Calculated properties

1. PdCs2I6 (100) surface (space group #139), film 18.5 angstroms in thickness: PBE electron affinity 5.40 eV
2. ordered Mg0.25Zn0.75O (space group #160): revPBE computed largest energy gap near the Fermi level 1.103 eV, computed E_LUMO − E_HOMO 1.103 eV; vs experiment: Mg0.25Zn0.75O (alloy, P63mc): band gap = 3.83 eV (film, optical absorption)